Calculated properties

Mg4STe3 (R3m, No. 160) was studied in DFT (PBEsol), where its mean atomic volume equals 30.4 Å³ per atom.

Within DFT (PBEsol), the strontium magnesium titanium oxide SrMg2Ti2O7 (Imm2, No. 44) (uniaxial strain ε = -1% along [100]) is found to have a mean atomic volume of 11.0 Å³ per atom.

Within r2SCAN meta-GGA, Sc3YAl2N6 (P-3m1) is found to have a mean atomic volume of 10.9 Å³ per atom.

Ti2ZnPb intermetallic (P4/mmm, No. 123) was studied in r2SCAN+rVV10, where its mean atomic volume equals 17.5 Å³ per atom.

Within HSE06 hybrid DFT, In4NAs3 (Amm2) is found to have a mean atomic volume of 24.8 Å³ per atom.

Within DFT (PBEsol), Ra2HgSeO6 (Fm-3m) is found to have a mean atomic volume of 14.5 Å³ per atom.

Within MS1, AuAlTe2 (I-42d) is found to have a mean atomic volume of 29.5 Å³ per atom.

When SrAg5 (P6/mmm) at ambient pressure is measured, the volume is 21.47 Å³/atom (diffraction). Within DFT-LDA, SrAg5 (F-43m) (at 0.5 GPa) is found to have a mean atomic volume of 19.2 Å³ per atom.

Within r2SCAN meta-GGA, Sc2SiTe (R-3m) is found to have a mean atomic volume of 23.2 Å³ per atom.

Within DFT (PBEsol), La2Ni2GeAs (P-6m2) is found to have a mean atomic volume of 20.2 Å³ per atom.

Within PET-MAD-S 1.6 (machine-learned potential), the sodium lithium strontium telluride NaLi3Sr2Te4 (Cm, No. 8) is found to have a mean atomic volume of 30.2 Å³ per atom.

Within HSE06 hybrid DFT, the lithium scandium fluoride Li2ScF5 (Immm, No. 71) (at 6 GPa) is found to have a mean atomic volume of 11.9 Å³ per atom.

the sodium platinum selenide Na2PtSe2 (Cmc2_1, No. 36) (uniaxial strain ε = -1.2% along [010]) was studied in PET-MAD-S 1.6 (machine-learned potential), where its mean atomic volume equals 22.5 Å³ per atom.

the hafnium zirconium oxide Hf2Zr2O (P4/mmm, No. 123) was studied in BEEF-vdW, where its mean atomic volume equals 18.7 Å³ per atom.

RhPt2Al3 intermetallic (P4/mmm, No. 123) was studied in r2SCAN meta-GGA, where its mean atomic volume equals 14.0 Å³ per atom.

the copper tin telluride Cu2SnTe3 (Imm2, No. 44) (at 4.5 GPa) was studied in DFT (PBEsol), where its mean atomic volume equals 26.1 Å³ per atom.